First-principles data

According to hybrid DFT (HSE06), CuInMo2O8 (space group C2/m) has a calculated band gap Eg of 3.64 eV.
At the DFT (r2SCAN) level, TiTa3C4 (titanium tantalum carbide) (space group Pm-3m) shows a calculated band gap Eg of 0.00 eV.
At the DFT (r2SCAN) level, intermetallic TiMo2 (space group Cmmm) shows a calculated band gap Eg of 0.00 eV.
According to hybrid DFT (HSE06), F48GeS7Sn32 (space group R3) has a calculated band gap Eg of 1.14 eV.
According to DFT (r2SCAN), KGdO2 (potassium gadolinium oxide) (space group R-3m) has a calculated band gap Eg of 4.20 eV.
At the GW (G0W0 from r²SCAN) level, BNa3O3 (space group P21/c) shows a calculated band gap Eg of 6.63 eV.
At the GW (G0W0 from r²SCAN) level, B4CN3Rb (space group Cmcm) (start: r²SCAN) shows a calculated band gap Eg of 2.88 eV.
At the DFT (r2SCAN) level, CInNb2 MAX phase (space group P63/mmc) shows a calculated band gap Eg of 0.00 eV. As measured, it has a band gap of 0 eV (a metal, no gap).
At the hybrid DFT (HSE06) level, BiInSe3 (bismuth indium selenide) (space group R3m) shows a calculated band gap Eg of 1.22 eV. As measured, BiInSe3 (alloy, R-3m) has a band gap of 0.85 eV (film, optical).
According to HSEsol, ordered Cd0.5Zn0.5Te (space group P-4m2) has a calculated band gap Eg of 1.75 eV.
At the hybrid DFT (HSE06) level, KCuNpS3 (potassium copper neptunium sulfide) (space group Cmcm) shows a calculated band gap Eg of 1.98 eV.
At the DFT (r2SCAN) level, Ga4Ti7O16 (gallium titanium oxide) (space group R-3m) shows a calculated band gap Eg of 0.00 eV.